First-principles data

ZrSiC2 (space group R3m) was studied in DFT-PBEsol, where its volume equals 13.1 Å³ per atom.
orthorhombic Ca2 O6 Sn1 Ti1 (space group Amm2) was studied in rigid-ion Morse (force field) (remark: doubtful), where its wavenumber of the lowest-lying optical phonon at the Brillouin zone centre (negative if imaginary) equals 72.55 cm^-1.
In the lab, BP (F-43m) shows an electron mass of 0.67 m_e (zincblende, 300 K). zincblende BP was studied in DFT-PBEsol, where its electron effective mass m* equals 0.31 m_e.
Within PBE0, HgCdSeTe (space group P3m1) is found to have a theoretical lowest direct bandgap of 1.133 eV.
Within DFT-r2SCAN, triclinic Cr2 K1 Mn6 O16 (space group P-1) is found to have a total magnetic moment per atom of 0.92 μB per atom.
Experimentally, unstrained WSe2 (P63/mmc) has a refractive index of 4.5 (at 589 nm, only one index listed). 2H-WSe<sub>2</sub> ((0001) in-plane biaxial strain of +2.4%) was studied in PBE+D3(BJ) (remark: doubtful), where its mean electronic dielectric constant ε<sub>∞</sub> equals 13.35 and its n<sub>avg</sub> (long-wavelength limit, mean over directions) equals 3.653.
klockmannite CuSe (space group P63/mmc) (at 2.5 GPa) was studied in DFT-PBEsol, where its DOS near E<sub>F</sub> (about ±0.4 eV) equals 0.316 states/eV per atom.
Within rSCAN, VSiCSn (space group P3m1) is found to have a DOS near E<sub>F</sub> (about ±0.2 eV) of 0.339 states/eV per atom, an average Fermi velocity of 3.377 10⁵ m/s, a spin polarization near the Fermi level of 41.71 % and a maximum site-projected spin moment of 2.546 Bohr magnetons.
orthorhombic C1 Co1 (space group Pnma) (in the CoB lattice) was studied in DFT-r2SCAN, where its DOS near E<sub>F</sub> (about ±0.2 eV) equals 0.617 states/eV per atom, its spin polarization near the Fermi level equals -9.93 % and its maximum site-projected spin moment equals 0.149 Bohr magnetons.
In the lab, unstrained Pt3Ag (Pm-3m) shows a volume of 14.83 Å³/atom (diffraction). Within DFT-PBEsol, Pt3Ag (space group Cmmm) (-1.5% uniaxial strain along [001]) is found to have a volume of 15.2 Å³ per atom.
orthorhombic Ga1 In1 Te2 (space group I222) was studied in GW (G₀W₀@PBEsol) (remark: doubtful: the step to a band edge, which was taken from another method's bands, may not hold here), where its theoretical energy band gap equals 0.46 eV.
When unstrained O3 Y2 (Ia-3) is measured, the optical gap is 5.61 eV (polycrystal, Tauc analysis of the UV absorption edge). Within GLLB-SC, rhombohedral O3 Y2 (space group R-3c) (ε<sub>biax</sub> = +1.5% in the (0001) plane, all other strains zero) is found to have a theoretical lowest direct bandgap of 8.047 eV.
CuAu-I ordered InGaAs<sub>2</sub> ((001) in-plane biaxial strain of +0.75%) was studied in revPBE, where its wavenumber of the lowest-lying optical phonon at the Brillouin zone centre (negative if imaginary) equals 61.36 cm^-1.
GeBi2Sb2Te7 (space group P3m1) was studied in rev-vdW-DF2, where its volume equals 32.5 Å³ per atom.
tetragonal Cd4 O4 P1 Y1 (space group P4/mmm) ((001) in-plane biaxial strain of +0.8%) was studied in DFT-PBE, where its volume equals 17.1 Å³ per atom.
Within SCAN, tetragonal Pb1 Se3 Zr1 (space group P4mm) (remark: doubtful) is found to have a harmonic average of the effective mass of holes over crystal directions of 0.469 m_e.